formula & symmetry & case & theory & remark & volume [Å³ per atom] & observed \\
\hline
AuCrS2 & R-3m & - & MACE-MPA-0 (machine-learned potential) & not the ground state & 17.8 & AuCrS2 (R3m): volume 18.78 Å³/atom (diffraction) \\
TiW & Cmmm & +0.8% biaxial strain in the (010) plane & PBE & - & 16.3 & - \\